First-principles data

Calculations on Sr$_{3}$Ni$_{2}$Ge$_{4}$O$_{14}$ (C2) with PBE+U yield a net magnetization of 0.1 Bohr magnetons per atom.
Calculations on Ga$_{2}$AlN$_{3}$ (P3m1) (at 12 GPa) with PBEsol yield a cell parameter a of 3.102 Å, a cell length c of 15.08 Å, a density of 5.511 g cm⁻³, an average nearest-neighbor distance ⟨d$_{NN}$⟩ of 1.885 Å, a shortest Al–neighbor distance in the first coordination shell of 1.862 Å and a largest Al–ligand distance in the first coordination shell of 1.879 Å.
Calculations on Sn$_{2}$GeSiO$_{8}$ (I$\bar{4}$) with PBE yield a calculated band gap of 1.3 eV.
With PBE, we obtain for Na2FeVO4 (C2/m) an enthalpy of formation of -1.8 eV atom⁻¹.
Calculations on LiCu3Al4O8 (C2) (-1.5% biaxial strain in the (010) plane) with PBEsol yield a volume of 11 Å³/atom.
Calculations on TiMoAlC (P-6m2) with PET-OMAD-S (machine-learned potential) yield a C$_{44}$ of 126.7 GPa, an isotropic Poisson ratio (VRH) of 0.221, a longitudinal wave velocity of the polycrystalline aggregate of 7.237 km s⁻¹, a v$_{t}$ (polycrystal) of 4.330 km s⁻¹ and a θ$_{D}$ from elastic constants of 604.1 K.
With PBE, we obtain for Mn$_{4}$H$_{5}$ (P$\bar{4}$2m) a volume of 8 Å³/atom.
With PBEsol, we obtain for a two-dimensional crystal of ZrSSe (-1.5% biaxial strain in its plane) a valence band maximum below the vacuum level of 5.6 eV.
With r2SCAN, we obtain for YInGa$_{2}$O$_{6}$ (R3) (remark: doubtful: it includes the strain energy of another functional's geometry) an enthalpy of formation of -2.4 eV atom⁻¹.
With r2SCAN, we obtain for MgS (F-43m) a B$_{0}$ of 60 GPa. When MgS (Fm-3m) is measured, the bulk modulus is 78.9 GPa (powder, high-pressure equation of state).
Calculations on Sn$_{2}$CGe (P3m1) with PET-OMat-S (machine-learned potential) yield a min. optical phonon freq. at Γ (imag. as negative) of 54.19 cm⁻¹.
Calculations on LaTi$_{2}$BiO$_{6}$ (R32) with PBE yield an electronic density of states near the Fermi level (within about 0.2 eV) of 0.454 states/eV per atom.
Calculations on GaBAsBi (R3m) with rev-vdW-DF2 (remark: doubtful) yield an average Fermi velocity of 8.700 10⁵ m/s.
With PET-OMat-S (machine-learned potential), we obtain for half-Heusler YPtBi (-4.5% biaxial strain in the (111) plane) a volume of 24 Å³/atom.
With PBEsol, we obtain for Ta$_{2}$WC$_{3}$ (C2/m) (+1.2% uniaxial strain along [010]) (remark: doubtful) a ΔE vs. the undeformed cell of 2.105 meV/atom.
Calculations on a sheet of SnHfS2Se2 with PBEsol (remark: doubtful) yield an E$_{vac}$ − E$_{F}$ of 5.9 eV.
With PBEsol, we obtain for In$_{3}$Ga (Cmmm) (-4.5% biaxial strain in the (100) plane) a volume of 23 Å³/atom.
With PBE, we obtain for AuCdSn$_{2}$ (P$\bar{6}$m2) (+1.2% uniaxial strain along [11-20]) an electronic density of states near the Fermi level (within about 0.2 eV) of 0.469 states/eV per atom, a ΔE vs. the undeformed cell of 0.451 meV/atom and a uniaxial tensile stress (negative in compression) of 0.415 GPa.
Calculations on PbSi$_{3}$Ge$_{4}$ (P3m1) with PET-OMAD-S (machine-learned potential) yield a B$_{0}$ of 64 GPa.
Calculations on Mn$_{3}$AlC (Pm$\bar{3}$m) (spins ferromagnetic) with LDA (remark: doubtful: it includes the strain energy of another functional's geometry) yield an enthalpy of formation of -0.2 eV atom⁻¹.
With LDA, we obtain for V$_{2}$OTeI$_{2}$ (P4mm) an electronic density of states near the Fermi level (within about 0.2 eV) of 0.923 states/eV per atom.
Calculations on Ba$_{2}$ZrNbO$_{6}$ (Fm$\bar{3}$m) with PBE yield a density of 6.338 g cm⁻³, an average nearest-neighbor distance ⟨d$_{NN}$⟩ of 2.235 Å, a cell parameter a of 8.346 Å and a minimum nearest-neighbour distance for Nb of 2.046 Å.
With LAK, we obtain for HfSn$_{3}$Se$_{8}$ (Pm$\bar{3}$m) an electronic density of states near the Fermi level (within about 0.4 eV) of 0.726 states/eV per atom.
With PBE, we obtain for Al$_{5}$InN$_{6}$ (P31m) (-1.5% biaxial strain in the (0001) plane) (remark: without LO-TO splitting) a maximum zone-center phonon frequency (no LO-TO splitting) of 764 cm⁻¹.